* Ca1 I4 Li2 in C2/m: PBEsol static dielectric constant 6.3
* BiPO4 (bismuth orthophosphate) in Cmcm: r²SCAN+D3(BJ) static dielectric constant 77.0
* Al1 H3 K3 Sb3 Sc2 in R3: PBEsol static dielectric constant 11.3
* Cs6 Fr2 Se1 Te3 in Fmm2: r2SCAN static dielectric constant 6.1
* In1 Lu1 S2 in R3m, in the LuInSe2 lattice: PBEsol static dielectric constant 35.7
* Al3 As3 In1 P1 in Pmm2, -3% [010] uniaxial strain, lateral dimensions fixed: r²SCAN+D3(BJ)-ATM static dielectric constant 10.7
* MgHgC4N4S4 in I-4: r2SCAN static dielectric constant 5.4
* Li2ZrF6 in P-31m: r²SCAN+D3(BJ)-ATM static dielectric constant 8.9
* Ti4NiPt3Ge4 in P-43m: PBEsol (remark: doubtful) static dielectric constant 25.3
* Ca1 Mg2 S3 in P-3m1: PBEsol static dielectric constant 13.9
* Mg3 S5 Zn2 in R3m, in the Cd3Zn2S5 lattice: r2SCAN static dielectric constant 8.1
* Br1 Cl5 Lu1 Na3 in P1: PBEsol static dielectric constant 6.8
* B8 baria, +2.4% [1-100] uniaxial strain, lateral dimensions fixed: SG4 static dielectric constant 32.4 [experimental value: unstrained BaO (Fm-3m): static permittivity 34 (dielectric measurement up to radio frequencies)]
* Cd1 I4 Li2 in P-42m, biaxially strained by +1.2% in the (001) plane: LDA static dielectric constant 5.9
* Al1 Na1 Se2 in C2, under uniaxial strain of +2.4% in the [010] direction: r2SCAN static dielectric constant 4.5
* Cs1 O3 Rb1 Sn2 in R-3m, under 4.5 GPa: r2SCAN (remark: doubtful) static dielectric constant 8.5
* As2 Ba1 Ge1 O8 in C2/m, biaxially strained by -3% in the (001) plane: r²SCAN+D3(BJ)-ATM static dielectric constant 9.1
* CsRb4Cl5 in Immm: r²SCAN+D4 static dielectric constant 5.0
* Cs1 Li1 Te2 Zn1 in I-4m2: r2SCAN static dielectric constant 10.1
* Bi2 Br1 Cl1 Mg2 S4 in Cm: PBEsol static dielectric constant 22.4
* thortveitite (Sc2Si2O7) in C2/m, +1.5% biaxial strain in the (100) plane: r²SCAN+D3(BJ)-ATM static dielectric constant 9.9
* Br2 Cs2 O1 Rb2 in I4/mmm: r²SCAN+D3(BJ)-ATM static dielectric constant 7.5
* As1 Ge1 Mg1 P1 in I212121: PBEsol (remark: doubtful) static dielectric constant 13.2
* SrZrO3 (strontium zirconium trioxide) in R-3: PBEsol static dielectric constant 14.2 [experimental value: SrZrO3 (Pnma): static permittivity 31 (ceramic, at 9 GHz, wet-process (coprecipitated) powder)]
* Ga1 Na1 O4 Zn2 in I-42m, ε_biax = +2% in the (110) plane, all other strains zero: r2SCAN static dielectric constant 8.0
* Fr2 Se3 in Cmc21: PBEsol (remark: doubtful) static dielectric constant 9.6
* GeO2 in I-4m2: r2SCAN static dielectric constant 4.7 [experimental value: GeO2 (P42/mnm): static permittivity 14.5 (single crystal, in the basal plane, infrared reflectance)]
* scheelite-type scandium orthovanadate, biaxially strained by -1.5% in the (001) plane: r²SCAN+D3(BJ) static dielectric constant 19.9
* Ca4 Se5 Sr2 Te1 in C2: r2SCAN static dielectric constant 11.6
* Na1 Nb1 O2 in R3m: PBEsol static dielectric constant 10.7
* As2 Mg1 Sn1 in Pna21: PBEsol (remark: doubtful) static dielectric constant 13.8
* Be1 P2 Rb4 in R-3m: PBEsol (remark: doubtful) static dielectric constant 8.6